First-principles data

Ag2NaO4Ta in No. 15 by DFT (PBE) -> atomic volume 15 Å3/atom
Cs4F5K in No. 166 by HSE06 hybrid DFT -> atomic volume 26 Å3/atom
AgScSn in No. 216, no spin by r2SCAN meta-GGA -> atomic volume 23 Å3/atom [experiment: AgScSn (P-62m): volume = 20.94 Å³/atom (293 K, diffraction)]
NbO6Rb2Ta in No. 25 by r2SCAN meta-GGA -> atomic volume 16 Å3/atom
Ac3SbSe3 in R3c by HSEsol -> atomic volume 30 Å3/atom
Hf4N5U in No. 166 by r2SCAN meta-GGA -> atomic volume 12 Å3/atom
Cr4Ge2O9 in No. 155 by r2SCAN+U -> atomic volume 12 Å3/atom
Mg3Co5B2 in Pbam by r2SCAN meta-GGA -> atomic volume 12 Å3/atom
LiO3U in No. 161 by r2SCAN meta-GGA -> atomic volume 13 Å3/atom
Ag8Mg5 in No. 87 by r2SCAN meta-GGA -> atomic volume 18 Å3/atom
La2Al3I15 in R32 by r2SCAN meta-GGA -> atomic volume 71 Å3/atom
GaLi4SiY2 in No. 51 by DFT (PBE) -> atomic volume 21 Å3/atom
Ba2MnO3 in C2/c by r2SCAN meta-GGA -> atomic volume 17 Å3/atom [experiment: Ba2MnO3 (Cc): volume = 17.88 Å³/atom (diffraction)]
β-silver(I) iodide by r2SCAN meta-GGA -> atomic volume 36 Å3/atom [experiment: volume = 34.03 Å³/atom (diffraction)]
FeIr5Mn3Sc in No. 109 by r2SCAN meta-GGA -> atomic volume 14 Å3/atom
Cs2PdBr4 (cesium tetrabromopalladate(II)) in No. 12 by r2SCAN meta-GGA -> atomic volume 41 Å3/atom